| Formula | Space group | Functional | Volume [Å³/atom] | expt. |
|---|---|---|---|---|
| SrAgGeNbO6 | R3 | DFT (r2SCAN) | 11.6 | - |
| TiAsO3 | P2_1/c | r2SCAN+U+rVV10 | 13.2 | - |
| RuSnSi2As5 | Pca2_1 | r2SCAN+rVV10 | 20.5 | - |
| Hf6Ge | Iba2 | DFT (r2SCAN) | 21.1 | - |
| HfWO4 | P2_1/c | DFT (r2SCAN) | 11.7 | - |
| TaMn2B4 | Immm | DFT (r2SCAN) | 8.8 | - |
| Hf3O4 | C2/c | DFT (r2SCAN) | 13.2 | - |
| HfCuAg2 | P4 | DFT (r2SCAN) | 17.5 | - |
| Ba2Hg6Sc3CrRu4O24 | R-3 | r2SCAN+rVV10 | 12.1 | - |
| InZr2SiN5 | P2_1/c | DFT (r2SCAN) | 12.3 | - |
| La2TiO5 | P2_1/c | r2SCAN+U | 13.0 | La2TiO5 (Pnma): volume 15.47 Å³/atom (diffraction) |
| VBSeS3 | C2/m | r2SCAN+rVV10 | 18.5 | - |
| ordered FeGa0.25Al0.75 | Im-3m | DFT (PBEsol) | 11.5 | - |
| Sr2ReO4 | I4/m | hybrid DFT (HSE06) | 17.2 | - |
| LaAl2PBr6 | Ccce | r2SCAN+rVV10 | 33.8 | - |
| Fe2ScSbS5 | C2/m | r2SCAN+rVV10 | 18.9 | - |
| HfB4C2 | I4/mmm | DFT (r2SCAN) | 7.8 | - |
| Be4CN4 | P-43m | DFT (r2SCAN) | 6.3 | - |
| CuIn3Te5 | Cm | r2SCAN+rVV10 | 32.1 | - |
| NiGeWO6 | Pbcn | r2SCAN+U | 10.1 | - |
| Cu2AuSe2 | P2_1/c | r2SCAN+rVV10 | 18.7 | - |
| Hf3MnRuAlO | F-43m | DFT (r2SCAN) | 15.3 | - |
| LaBiSbO6 | P2_1/c | r2SCAN+rVV10 | 14.7 | - |
| SrCu3 | P-3 | DFT (r2SCAN) | 22.1 | - |